Calculated properties

compound, space group, system, theory, remark, volume [Å³/atom], experiment
tetragonal WGe2, I4/mmm, pressurized to 3 GPa, PET-MAD-S 1.6 (machine-learned potential), -, 14.8, -
cubic PbAg2, Fm-3m, -, PET-MAD-S 1.6 (machine-learned potential), -, 24.9, -
tetragonal AlPO4, I-4, -, PET-MAD-S 1.6 (machine-learned potential), -, 15.4, volume = 12.94 Å³/atom (diffraction)
tetragonal NiTa4Si, P4/mcc, -, DFT-PBE, -, 16.0, -
orthorhombic NiCo2Si6, Cmmm, -, GFN1-xTB (tight binding), -, 14.0, -
TiWO5, Pmn21, -, DFT-PBEsol, -, 13.0, -
Pt3NiGe2Si2, Pm, +3% biaxial strain in the (100) plane, DFT (r2SCAN), -, 15.5, -
trigonal AlW2Ti2C3, P3m1, -, DFT-PBE, -, 12.0, -
orthorhombic Nb3HfO8, Immm, -, DFT-PBEsol, -, 11.9, -
orthorhombic FeSb2, Fmmm, -, MACE-MPA-0 (machine-learned potential), not the ground state, 19.9, FeSb2 (Pnnm): volume = 20.32 Å³/atom (diffraction)
monoclinic SnSi2O6, C2, -, AM05, -, 13.6, -
TaReS2Te2, Imm2, -1.5% biaxial strain in the (010) plane, SevenNet-0 (machine-learned potential), doubtful: it relaxed to a cell whose proportions differ from the given one's by over 8%, 23.3, -
rhombohedral Sc3AlO6, R3, +1.5% strain applied along the [0001] axis, DFT-PBE, -, 11.1, -
ZnO, -, -, DFT-PBE, -, 12.4, "volume = 11.90 Å³/atom (293 K, diffraction)"
trigonal AlLaO3, P3m1, -, SevenNet-0 (machine-learned potential), -, 14.1, AlLaO3 (Pm-3m): volume = 11.08 Å³/atom (diffraction)
Ge13Si, R3m, +1.5% biaxial strain in the (10-10) plane, SevenNet-l3i5 (machine-learned potential), -, 23.9, -
A15 Ta3Si, Pm-3n, -, MACE-MPA-0 (machine-learned potential), -, 16.2, -
Li2RhNi2C2, Pbam, -, DFT-PBE, -, 9.7, -
rhombohedral GaZnPS, R3m, biaxially strained by -1% in the (0001) plane, DFT-PBEsol, -, 19.4, -
CSi3, P3m1, -, PET-OMAD-S (machine-learned potential), -, 14.5, -
Ge2Si, I4/mmm, -, GFN1-xTB (tight binding), -, 21.1, -
alpha-GeTe, -, +2.4% strain applied along the [0001] axis, RPBE, -, 29.8, unstrained GeTe (Fm-3m): volume = 27.16 Å³/atom (diffraction)
In2Ga3Al3N8, Pm, -, PET-OMAD-S (machine-learned potential), -, 12.0, -
lonsdaleite Si, -, -, PW91, -, 20.4, Si (Fd-3m): volume = 20.02 Å³/atom (diffraction)
rhombohedral ZnPbSSe, R3m, -, vdW-DF-cx, -, 28.6, -
In2GaAlO6, P-6m2, -3% uniaxial strain along [11-20], DFT (LDA), -, 10.8, -
tetragonal HgBr2, P42/nmc, -, PET-OMAD-S+D3(BJ) (machine-learned potential), -, 30.3, HgBr2 (Cmc21): volume = 32.73 Å³/atom (diffraction)
monoclinic SnSiO4, C2, -, vdW-DF, -, 17.2, -
tetragonal Ga8CoY2, P4/mmm, -, SevenNet-0 (machine-learned potential), -, 18.3, -
rhombohedral WTaCN, R3m, -, DFT-PBE, -, 10.8, -
monoclinic AlIn2Sc2N5, C2/m, +0.75% strain applied along the [010] axis, DFT-PBEsol, -, 11.3, -
MnP-type WP, Pnma, -, DFT-PBE, -, 14.6, volume = 14.39 Å³/atom (diffraction)